formula	symmetry	system	functional	remark	result	expt.
Cu8TiZrSc2	I4/mmm, #139	on the lattice of Sc2ZrTiAg8	DFT (r2SCAN)	without LO-TO splitting	highest zone-center phonon frequency 183 cm-1	-
HfAg2Cs2Se3S	P1, #1	-	DFT (r2SCAN)	-	calculated band gap 2.3 eV	-
Sn4Al4Sc3Y	Cm, #8	-	DFT (r2SCAN)	without LO-TO splitting	highest zone-center phonon frequency 285 cm-1	-
RbTaOI2Br2	C2	-	SevenNet-l3i5+D3(BJ) (machine-learned potential)	-	volume 31 Å³/atom	-
BeCsCl3	Cmc2_1, #36	-	DFT-PBEsol	-	formation energy -1.8 eV/atom	-
stannite SnHgCu2S4	-	-	vdW-DF	-	volume 24 Å³/atom	-
Sn7GeAs8Se8	P2	at 3 GPa	r2SCAN+D3(BJ)	without LO-TO splitting	highest zone-center phonon frequency 296 cm-1	-
AgB	P-3m1, #164	-	DFT (r2SCAN)	-	formation energy 0.4 eV/atom	-
InPdPtSc	F-43m, #216	-2.4% biaxial strain in the (111) plane	hybrid DFT (HSE06)	-	calculated band gap 0.0 eV	-
Ti2In2O7	C2/m, #12	-	DFT (r2SCAN)	-	volume 14 Å³/atom	-
HfAgNiAl	P63mc	-	MACE-MPA-0 (machine-learned potential)	-	volume 17 Å³/atom	-
Pt4Ru	I4/m, #87	-	SevenNet-l3i5 (machine-learned potential)	-	lowest optical phonon at the zone centre (negative if imaginary) 77.54 cm⁻¹	-
Bi2CaO6	P-31m, #162	-0.5% biaxial strain in the (0001) plane	DFT (r2SCAN)	-	volume 15 Å³/atom	-
Al3NiCu2	P4/mmm, #123	-	DFT (r2SCAN)	-	density of states within about 0.2 eV of the Fermi level 0.207 states/eV per atom; Drude plasma energy (mean over directions) 6.465 eV; Drude plasma energy (in the basal plane) 6.465 eV; Drude plasma energy (along c) 6.464 eV; resistivity times mean free path, ρλ (mean over directions) 12.48 10⁻¹⁶ Ω m²; resistivity times mean free path, ρλ (in the basal plane) 12.25 10⁻¹⁶ Ω m²	-
Cu2Na2SSe	Amm2, #38	-	DFT-PBEsol	-	formation energy -0.6 eV/atom	-
Pt3TiS6Te2	P3m1, #156	-	rVV10	-	lowest optical phonon at the zone centre (negative if imaginary) -101.1 cm⁻¹	-
Sr2Se3	I4_1md, #109	at 2 GPa	DFT (r2SCAN)	-	lowest optical phonon at the zone centre (negative if imaginary) 23.25 cm⁻¹	-
VMo2Ti	F-43m, #216	-	MACE-MPA-0 (machine-learned potential)	-	lowest optical phonon at the zone centre (negative if imaginary) 195.1 cm⁻¹	-
ZnCd2MgTe4	R3m, #160	-	DFT (r2SCAN)	-	formation energy -0.7 eV/atom	-
Ga2ZnSe2S2	C2, #5	-	PET-OMat-S+D3(BJ) (machine-learned potential)	-	transverse speed of sound in a polycrystal 2.519 km/s; elastic Debye temperature 297.1 K	-
Sn4PbSeTe4	I4/mmm, #139	-	DFT (r2SCAN)	-	lowest optical phonon at the zone centre (negative if imaginary) -51.30 cm⁻¹	-
Ru2LaGe2	I4/mmm, #139	-	DFT-PBEsol	-	calculated band gap 0.0 eV	-
ZrO2	C2/m, #12	-	DFT (r2SCAN)	-	volume 15 Å³/atom	ZrO2 (P21/c): volume 11.73 Å³/atom (298 K, diffraction)
GaZn2Rh6Hf3	Immm, #71	at 10 GPa	DFT-PBEsol	without LO-TO splitting	highest zone-center phonon frequency 230 cm-1	-